Computed values

When double perovskite La₂LiSbO₆ is calculated with Boltzmann equation in the hybrid HSE06, the relative coherence contribution to the lattice thermal conductivity at 300 K (BTE, HSE06) is 17.74 %, the highest-to-lowest directional ratio of lattice thermal conductivity κ_l at 300 K obtained by solving the BTE with HSE06 is 1.45, the phonon thermal conductivity κ_ph at 300 K in the direction of poorest heat conduction, calculated with HSE06 is 1.78 W m⁻¹ K⁻¹, the HSE06-BTE average phonon linewidth normalized by frequency at 300 K is 4.51 % and the average lattice thermal conductivity at 300 K from the Boltzmann transport equation (HSE06) is 2.22 W m⁻¹ K⁻¹. We ran DD-r2SCANH with spin-orbit coupling on Mg₂BaF₆ in P4/mmm, tetragonal and found that its DD-r²SCANH direct–fundamental gap difference E_g,dir − E_g is 0.12 eV. When LiMgAs in F-43m is calculated with G0W0@r2SCAN, before the exciton, the theoretical G0W0 band gap without excitonic effects is 2.54 eV. We ran DFT-HSE06 on ZrSr₂O₄ in P4₂/ncm, tetragonal (temperature: 300) and found that its HSE06 κ_ph(300 K) along the crystallographic c axis from the Peierls–Boltzmann equation is 1.15 W m⁻¹ K⁻¹. We ran strained cells' levels (r2SCAN, without spin-orbit coupling) on ordered Hg₀.₂₅Cd₀.₇₅Se in P-43m, cubic and found that its deformation potential constant E_1 for electrons is 4.2 eV. We ran Boltzmann equation in PET-MAD, on a structure that the potential relaxed and DFT didn't on rock-salt BaPo (temperature: 300) and found that its average lattice thermal conductivity at 300 K from the Boltzmann transport equation with a machine-learned potential is 5.48 W m⁻¹ K⁻¹, its MLIP-BTE lattice thermal conductivity κ_L in the best-conducting direction at 300 K is 5.48 W m⁻¹ K⁻¹, its smallest eigenvalue of κ_lat (ML potential, phonon BTE, T = 300 K) is 5.48 W m⁻¹ K⁻¹, its κ_ph anisotropy ratio (max/min, 300 K, MLFF + BTE) is 1.00, its mean lattice contribution to the thermal conductivity at 300 K with all elements monoisotopic (Boltzmann equation, machine-learnt potential) is 5.49 W m⁻¹ K⁻¹ and its avg. phonon linewidth/frequency (300 K, BTE, ML potential) is 1.23 %. When LaSb₃O₉ in Cmcm, orthorhombic is calculated with r2SCAN+D4, the volumetric mass density is 6.30 g/cm³ and the energy above the convex hull of competing phases is -57 meV per atom. When V₂TiLi₂O₆ in C2/m, monoclinic is calculated with r2SCAN+U, the formation energy is -2.67 eV/atom. When CsAu2Sn2 in C2/m is calculated with DFT-r2SCAN, the room-temperature resistivity is 29.4 μΩ·cm. We ran r2SCAN+D4 on Pt2S3 in Cmmm and found that its net magnetization is 0.00 μ_B/atom. When LaMg2P2 in P-3m1 is calculated with fully quasi-harmonic phonons in HSE06 (with r2SCAN's k-mesh correction), the α_V/3 (300 K, full QHA, HSE06) is 11.5 ppm/°C. We ran r2SCAN, at 300 K with vibrations on L10 FeNi in P4/mmm and found that its V(300 K) from r2SCAN with phonon contributions is 11.30 A^3/atom. Experimentally, it has a volume of 11.49 Å³/atom (diffraction).